Simulation summary

- NaZnSeH (space group R-3m, No. 166), (11-20) biaxial strain, ε$_{∥}$ = +1.5%, ε$_{⊥}$ = 0: DFT (PBEsol) lowest optical phonon at the zone centre (negative if imaginary) 44.88 cm⁻¹, mean electronic relative permittivity 5.203, long-wavelength refractive index (mean over directions) 2.281
- magnesium cadmium mercury sulfide (MgCdHg$_{2}$S$_{4}$) (space group Cm, No. 8): DFT (PBEsol) lowest optical phonon at the zone centre (negative if imaginary) 26.17 cm⁻¹
- Sn$_{5}$SSe$_{3}$Te (space group R3m, No. 160): DFT (PBEsol) lowest optical phonon at the zone centre (negative if imaginary) 27.19 cm⁻¹
- beryllium cadmium zinc oxide (BeCdZn$_{2}$O$_{4}$) (space group R3m, No. 160): DFT (PBEsol) lowest optical phonon at the zone centre (negative if imaginary) 35.92 cm⁻¹
- copper yttrium telluride (CuYTe$_{2}$) (space group I-42d, No. 122): r2SCAN meta-GGA lowest optical phonon at the zone centre (negative if imaginary) 41.74 cm⁻¹
- BaSe3 (space group P-421m), +3.6% uniaxial strain along [100]: r2SCAN meta-GGA lowest optical phonon at the zone centre (negative if imaginary) 54.05 cm⁻¹, mean lattice thermal conductivity at 300 K 0.892 W/(m K), lattice thermal conductivity across the c axis at 300 K 0.905 W/(m K), lattice thermal conductivity along the c axis at 300 K 0.865 W/(m K), mean lattice thermal conductivity at 300 K with a single isotope of each element 0.895 W/(m K); vs experiment: unstrained BaSe3 (P-421m): thermal conductivity 1.07 W/(m K) (polycrystal, 295 K, total thermal conductivity of a semiconductor)
- PtN2O2 (space group R-3m), at 3 GPa: rVV10 lowest optical phonon at the zone centre (negative if imaginary) 91.29 cm⁻¹
- Cr$_{2}$P$_{2}$O$_{7}$ (chromium(II) diphosphate) (space group C2/m, No. 12): MACE-MPA-0 (machine-learned potential) (remark: not the ground state) lowest optical phonon at the zone centre (negative if imaginary) 37.16 cm⁻¹
- Cd$_{5}$ZnSe$_{4}$Te$_{2}$ (space group P3m1, No. 156): r2SCAN meta-GGA lowest optical phonon at the zone centre (negative if imaginary) 19.91 cm⁻¹, mean lattice thermal conductivity at 300 K 2.387 W/(m K), lattice thermal conductivity across the c axis at 300 K 2.490 W/(m K), mean lattice thermal conductivity at 300 K with a single isotope of each element 2.413 W/(m K)
- ZrCl$_{3}$Br (space group Pmn2$_{1}$, No. 31): MACE-MPA-0+D3(BJ) (machine-learned potential) lowest optical phonon at the zone centre (negative if imaginary) 22.80 cm⁻¹
- C$_{4}$N$_{6}$ (space group Cmce, No. 64), under 6 GPa pressure: HSE06+D3(BJ) lowest optical phonon at the zone centre (negative if imaginary) 97.07 cm⁻¹
- Pb2AlNbO6 (space group P4/mmm): DFT (PBEsol) lowest optical phonon at the zone centre (negative if imaginary) -92.77 cm⁻¹
- 2H-CuAlO2 (space group P63/mmc), -3.6% biaxial strain in the (11-20) plane: DFT (PBEsol) lowest optical phonon at the zone centre (negative if imaginary) 43.62 cm⁻¹, mean electronic relative permittivity 5.770, long-wavelength refractive index (mean over directions) 2.402; vs experiment: unstrained CuAlO2 (R-3m): electronic permittivity 3.6 (single crystal, along c, refractive index from interference fringes)
- SnGeSb$_{2}$Se$_{5}$ (space group R3m, No. 160): rVV10 lowest optical phonon at the zone centre (negative if imaginary) 24.08 cm⁻¹
- scandium titanium vanadium phosphide (ScTiV$_{2}$P$_{2}$) (space group I4mm, No. 107): DFT (PBEsol) lowest optical phonon at the zone centre (negative if imaginary) 191.8 cm⁻¹
- MoSi$_{5}$C$_{6}$ (space group P3m1, No. 156): PET-MAD-S 1.6 (machine-learned potential) lowest optical phonon at the zone centre (negative if imaginary) 99.82 cm⁻¹